Calculated properties

compound & space group & system & functional & remark & result & measured \\
\hline
triclinic SnCoCl5F & P1, #1 & at 0.5 GPa & PET-OMat-S (machine-learned potential) & without LO-TO splitting & highest Γ-point phonon frequency 378 1/cm & - \\
cubic ZnPtHfMg & F-43m, #216 & - & PET-OMat-S (machine-learned potential) & - & shear modulus (VRH average) 46.03 GPa; Hill-averaged Young's modulus 122.8 GPa; C11 154.7 GPa; C12 108.0 GPa; C44 72.33 GPa; Hill-averaged Poisson ratio 0.334 & - \\
tetragonal In4Pd3Ir & P4/mmm, #123 & - & BLYP & doubtful: it includes the strain energy of another functional's geometry & E_form -0.16 eV per atom & - \\
SrCaZrPbO6 & R3 & -0.8% uniaxial strain along [1-100] & PBEsol & - & computed electronic band gap 2.47 eV & - \\
tetragonal TiGeO4 & I-4m2, #119 & - & r2SCAN+D3(BJ)-ATM & without LO-TO splitting & highest Γ-point phonon frequency 767 1/cm & - \\
rhombohedral CaB2SiO6 & R-3, #148 & - & MACE-MPA-0 (machine-learned potential) & without LO-TO splitting & highest Γ-point phonon frequency 1206 1/cm & - \\
tetragonal AuPt2Mg3 & P4/mmm, #123 & - & r2SCAN+SOC & - & computed electronic band gap 0.00 eV & - \\
monoclinic CoCaS2O8 & C2/m, #12 & - & MACE-MPA-0 (machine-learned potential) & without LO-TO splitting & highest Γ-point phonon frequency 1139 1/cm & - \\
orthorhombic Sn3PbTe3Se & Amm2, #38 & - & HSE06 & doubtful: it includes the strain energy of another functional's geometry & formation energy referenced to the Cmmm phases of PbSn3Te4 and PbSn3Se4 -0.535 meV atom⁻¹ & - \\
monoclinic PtTa5 & C2/m, #12 & - & optB88-vdW & - & computed electronic band gap 0.00 eV & - \\
orthorhombic RhIr2ScB2 & Cmmm, #65 & - & PET-OMat-S (machine-learned potential) & without LO-TO splitting & highest Γ-point phonon frequency 663 1/cm & - \\
trigonal Al3In3P2Sb4 & P3m1, #156 & - & r2SCAN & - & E_form -0.27 eV per atom & - \\
hexagonal MoTiSi & P-62m, #189 & - & PBEsol & - & incompressibility 198 GPa & - \\
trigonal Ti3HfSi2C6 & P3m1, #156 & - & MACE-MPA-0 (machine-learned potential) & - & E_form -0.11 eV per atom & - \\
orthorhombic Bi3Sn2Hf4Sb3 & Fmm2, #42 & - & MACE-MPA-0 (machine-learned potential) & - & incompressibility 86 GPa & - \\
high-pressure clinoenstatite (MgSiO3) & C2/c & -2.25% biaxial strain in the (001) plane, other dimensions held & PET-OMat-S (machine-learned potential) & - & lowest zone-centre optic mode frequency (negative when imaginary) 165.9 1/cm & - \\
η-Sn4Au & Ccce, #68 & - & WC & - & lowest zone-centre optic mode frequency (negative when imaginary) 32.75 1/cm & - \\
orthorhombic VLuO4 & Cmcm, #63 & - & r2SCAN+D3(BJ)-ATM & - & lowest zone-centre optic mode frequency (negative when imaginary) 68.61 1/cm; one-third of the trace of the high-frequency dielectric tensor 3.794; directionally averaged long-wavelength refractive index 1.948 & - \\
orthorhombic Si3Se4 & Pbam, #55 & +1.6% uniaxial strain along [010] & r2SCAN & - & lowest zone-centre optic mode frequency (negative when imaginary) 18.40 1/cm & - \\
rock-salt CaTe & Fm-3m & - & revTPSS & - & mean atomic volume 32.4 Å3/atom & volume 31.93 Å³/atom (diffraction) \\
SrPdF6 & R-3 & - & PBEsol & doubtful & electron effective mass 3.15 m₀ & - \\
triclinic In2ZnS2Se2 & P1, #1 & at 6 GPa & PBEsol & - & lowest zone-centre optic mode frequency (negative when imaginary) 68.90 1/cm & - \\
Li2CuPS4 & I-4 & - & r2SCAN & - & mean atomic volume 18.6 Å3/atom & - \\
monoclinic Sr2N2Cl & C2/c, #15 & -2% biaxial strain in the (001) plane & HISS & - & density of states within about 0.2 eV of the Fermi energy 0.110 states/eV per atom; ΔE vs. the undeformed cell 4.755 meV atom⁻¹; direction-averaged in-plane stress σip (positive for tension) -2.151 GPa & - \\